DFT results

We ran optPBE-vdW on Cs₂TaI₆ (Fm-3m) (remark: doubtful: it includes the strain energy of another functional's geometry) and found that its E_form is -1.3 eV per atom. We ran HSE12s on Se-site Sn (site 2 of 2) in 3R-InSe (substituted fraction x = 1/14) and found that its calculated maximum bandgap in the neighbourhood of the Fermi energy is 0.543 eV, its calculated occupied-unoccupied gap is 0.543 eV, its net μ_spin per cell is 0.000 μ_B and its largest local magnetic moment (spin contribution) is 0.000 μ_B. In the lab, undoped InSe (R3m) shows a band gap of 1.22 eV (modulated reflectance at room temperature).